Calculated properties

orthorhombic SrCaGe (Pnma) by GGA-PBEsol => ρ 3.737 g cm⁻³, average nearest-neighbour interatomic distance 3.095 Å, lattice parameter along the a axis 8.015 Å, unit cell dimension b 4.913 Å, c-axis lattice parameter 9.042 Å, mean distance d_avg of the 9 nearest atoms from the Ge site 3.268 Å [experimental value: a = 8.124, b = 4.949, c = 9.184 Å (single crystal, single-crystal X-ray diffraction, on the paper's own axes)]